First-principles data

Within DFT (LDA), a neutral Te monovacancy in ordered SnS1.5Te0.5 in #156 (simulation box of 24 atoms) is found to have a density of states within about 0.4 eV of the Fermi level of 0.306 states/eV per atom.

A neutral Ti monovacancy (site 2 of 3) in Ti10Si7 in #162 (simulation box of 34 atoms) was studied in DFT-PBEsol, where its density of states within about 0.4 eV of the Fermi level equals 0.749 states/eV per atom.

Ir6Hf2B in #225 was studied in DFT-HSE06, where its density of states within about 0.4 eV of the Fermi level equals 0.274 states/eV per atom.

Within DFT-PBEsol, Ni5Fe2Mn in #12 is found to have a density of states within about 0.4 eV of the Fermi level of 1.026 states/eV per atom, a spin polarisation near the Fermi level of -26.01 % and a largest spin moment on one atom of 3.040 μB.

Measurements on Mn3Sr2As2O2 (I4/mmm) find an ordered moment of 3.4 μB (for Mn in the Mn₂As₂ layers, at 4 K, by neutron diffraction). Mn3Sr2As2O2 in #12 was studied in DFT-r2SCAN, where its density of states within about 0.4 eV of the Fermi level equals 0.352 states/eV per atom, its spin polarisation near the Fermi level equals -19.43 % and its largest spin moment on one atom equals 4.266 μB.

ReMoS3Se in #25 was studied in r2SCAN+D3(BJ), where its density of states within about 0.4 eV of the Fermi level equals 0.476 states/eV per atom.

Li2CuAs in P-3m1 was studied in OFR2, where its density of states within about 0.4 eV of the Fermi level equals 0.076 states/eV per atom.

Within DFT-r2SCAN, Zn substituting for Au (site 2 of 2) in Sc5ZrAu4 in P4/mmm (1 in 16) is found to have a density of states within about 0.4 eV of the Fermi level of 0.832 states/eV per atom.

Within DFT-r2SCAN, neutral antisite Pd on the As sublattice (4-fold site) in ordered SrPd2P0.5As1.5 in #115 (simulation box of 40 atoms) is found to have a density of states within about 0.4 eV of the Fermi level of 0.507 states/eV per atom.

Within WC, the neutral C self-interstitial in Al2NbHf3C2 in #156 (simulation box of 32 atoms) is found to have a density of states within about 0.4 eV of the Fermi level of 0.371 states/eV per atom.

Within rev-vdW-DF2, Ga on the Ge site (site 1 of 2) in AuY8Ge5 in #82 (1 out of 10) is found to have a density of states within about 0.4 eV of the Fermi level of 0.648 states/eV per atom.

Within r2SCAN+D3(BJ)+SOC, Co2Si-type SnPd2 is found to have a density of states within about 0.4 eV of the Fermi level of 0.332 states/eV per atom.

A neutral Mo monovacancy (site 1 of 2) in ReMo2NbS8 in #25 (simulation box of 24 atoms) was studied in r2SCAN+D3(BJ), where its density of states within about 0.4 eV of the Fermi level equals 0.571 states/eV per atom.

Within DFT-PBEsol, Heusler Ni2MgSb is found to have a density of states within about 0.4 eV of the Fermi level of 0.449 states/eV per atom.

Sn on the In site (site 2 of 3) in In6Cu6La in #12 (1 out of 12) was studied in DFT-PBEsol, where its density of states within about 0.4 eV of the Fermi level equals 0.289 states/eV per atom.

Cu on the Rh site in ZnRh2Ta in #139 (1 out of 16) was studied in DFT (LDA), where its density of states within about 0.4 eV of the Fermi level equals 0.399 states/eV per atom.